First-principles data

crystal  space group  system  functional  remark  result  experiment
ordered W0.5Mo0.5Se2  -  two-dimensional crystal, +2.25% uniaxial strain along the shortest lattice vector  GFN1-xTB (tight binding)  -  average electron effective mass 0.56 m₀  -
wurtzite CdS  P63mc  -  PBE  -  C33 86.72 GPa; C44 14.87 GPa; polycrystalline Poisson's ratio ν (Hill average) 0.356; polycrystalline longitudinal elastic wave velocity v_l 4.090 km/s; isotropic aggregate V_S 1.934 km/s; Debye characteristic temperature from elastic data 218.4 K  C33 = 93.6 GPa (hexagonal, single crystal, constant electric field), C44 = 14.7 GPa (hexagonal, single crystal, 293 K, ultrasonic), Poisson's ratio = 0.38, longitudinal speed of sound = 4.24 km/s (wurtzite), transverse speed of sound = 1800 m/s (hexagonal, class 6mm, piezoelectrically stiffened shear mode v4D), Debye temperature = 215 K (wurtzite, calorimetric, low-temperature limit)
Sb2O5  P21/c  at 5 GPa  SevenNet-0 (machine-learned potential)  -  V/N 11.4 Å^3/atom  Sb2O5 (C2/c) at ambient pressure: volume = 11.37 Å³/atom (diffraction)
CsGeI3  P4/mbm, No. 127  -  HSE06+D3(BJ)  -  calculated energy gap 0.97 eV  CsGeI3 (R3m): band gap = 1.53 eV
TaZr2C3  I4/mmm, No. 139  -  revTPSS  -  density of electronic states g(E) within roughly 0.2 eV on either side of the Fermi level 0.234 states/eV per atom  -
ordered Hf0.5Zr0.5O2  Pc, No. 7  -  PBE  -  V/N 11.4 Å^3/atom  -
NiAs-type MoN  -  -2% uniaxial deformation along [1-100]  MACE-MPA-0 (machine-learned potential)  -  elastic strain energy 6.826 meV/atom; stress along the uniaxial loading direction (positive for tension) -11.07 GPa  -
NbN  Fm-3m  -  PBE  -  density of electronic states g(E) within roughly 0.2 eV on either side of the Fermi level 0.497 states/eV per atom; ⟨v_F⟩ 8.185 10⁵ m/s  -
α-CsPbBr3  -  -  PET-OMat-S (machine-learned potential)  -  V/N 43.3 Å^3/atom  volume = 40.45 Å³/atom (diffraction)
HfWO5  I4mm, No. 107  -  PBEsol  doubtful  hole effective mass (harmonic mean over directions) 1.606 m₀  -
Mo4SSe7  P3m1  -  vdW-DF-C09  -  average electron effective mass 0.58 m₀  -
Nb3AlC2  P6_3/mmc, No. 194  -  PBEsol  -  mass per unit volume 6.930 g/cm3; mean nearest-neighbour distance 2.288 Å; a-axis length 3.094 Å; unit cell dimension c 19.06 Å; mean distance between the Nb site and its first-shell neighbors 2.190 Å  -
C11b TaNi2  -  -  PBEsol  -  density of electronic states g(E) within roughly 0.2 eV on either side of the Fermi level 0.447 states/eV per atom; ⟨v_F⟩ 4.110 10⁵ m/s  -
ScCd2  I41/amd  -  LDA  -  density of electronic states g(E) within roughly 0.4 eV on either side of the Fermi level 0.847 states/eV per atom  -
MgO2  Pa-3, No. 205  (110) biaxial strain, ε_∥ = +1%, ε_⊥ = 0  PBE  -  elastic strain energy 1.850 meV/atom; direction-averaged in-plane stress σ_ip (positive for tension) 2.946 GPa  -
1T-PdTe2  -  -  PBEsol  -  density of electronic states g(E) within roughly 0.2 eV on either side of the Fermi level 0.479 states/eV per atom; ⟨v_F⟩ 6.689 10⁵ m/s; Drude plasma energy ħω_p averaged over directions 5.706 eV; Drude plasma energy ħω_p along the c axis 5.377 eV; directionally averaged resistivity–mean free path product 12.90 10⁻¹⁶ Ω m²; ab-plane ρ × λ 12.59 10⁻¹⁶ Ω m²  plasma energy = 4.5 eV (roughly, in the basal plane, at a low temperature, from the optical conductivity's spectral weight, on a single crystal), plasma energy = 4.5 eV (in the basal plane, 10 K, infrared reflectivity)
TaNb4N5  Amm2  +2.25% biaxial strain in the (001) plane  r2SCAN  doubtful: two programs disagree under PBEsol  elastic strain energy 24.63 meV/atom  -
Pb3HgTe4  R-3m  -  PET-OMat-S (machine-learned potential)  -  C11 28.96 GPa; C12 55.85 GPa; C13 31.13 GPa; C33 50.50 GPa; C44 -22.24 GPa  -
C1b MnPtSn  -  (111)-plane biaxial strain: -1%  PBEsol  -  a-axis length 6.103 Å; mass per unit volume 10.78 g/cm3; mean nearest-neighbour distance 2.637 Å; minimum distance from Mn to its nearest neighbors 2.635 Å; d_max from Mn to its first coordination shell 2.665 Å; (111) out-of-plane strain 1.222 %  unstrained MnPtSn (F-43m): a = 6.263 Å (diffraction)
AlBN2  P3m1, No. 156  (0001)-plane biaxial strain: -2%  GW (G0W0@PBE)  -  calculated energy gap 5.29 eV  -
monoclinic InSe  -  (010)-plane biaxial strain: +2.25%  PBE+D3  doubtful: it relaxed to a cell whose proportions differ from the given one's by over 8%  lowest optical phonon frequency at Γ (imaginary shown as negative) 59.00 cm-1  -
monoclinic CaC2-II  -  -  PBE  -  calculated direct band gap 2.710 eV  -
brunogeierite (GeFe2O4)  -  (111)-plane biaxial strain: +1.5%  PBEsol  doubtful  (111) out-of-plane strain -1.842 %  -
Ti2Ta2NbCo5  P4/mmm, No. 123  -  WC  -  density of electronic states g(E) within roughly 0.2 eV on either side of the Fermi level 1.145 states/eV per atom  -
NiRuAl2  P4/mmm, No. 123  -  PBEsol  -  Debye characteristic temperature from elastic data 558.2 K  -
Mn3SnN  R-3m, No. 166  (0001)-plane biaxial strain: +2.4%  MACE-MPA-0 (machine-learned potential)  -  V/N 12.9 Å^3/atom  -
L10 CoPt  P4/mmm  spins alternating (001) planes  PBEsol  -  density of electronic states g(E) within roughly 0.4 eV on either side of the Fermi level 1.357 states/eV per atom; maximum atom-resolved spin moment 1.917 Bohr magnetons  CoPt (P4/mmm): ordered moment = 1.7 μB (for Co, on a powder)
ZnHfO3  R3c  -  HSE06@PBE  -  calculated direct band gap 5.440 eV  -
KAgCl2  P4/mmm, No. 123  -  PBEsol  -  mass per unit volume 3.723 g/cm3; mean nearest-neighbour distance 2.883 Å; a-axis length 4.105 Å; unit cell dimension c 5.767 Å; mean distance between the potassium site and the 6 closest atoms 2.896 Å  -
ordered Ta1.5Nb0.5O5  Pm, No. 6  (001)-plane biaxial strain: +2.4%  PBE  doubtful  hole effective mass (harmonic mean over directions) 5.046 m₀  -
MnBPO5  P3_121, No. 152  -  PBE+U  -  maximum atom-resolved spin moment 4.680 Bohr magnetons  -
BaPbZr2O6  Cm, No. 8  -  PBEsol  -  lowest optical phonon frequency at Γ (imaginary shown as negative) -28.30 cm-1; ⟨ε_∞⟩ 5.497; mean long-wavelength refractive index 2.345  -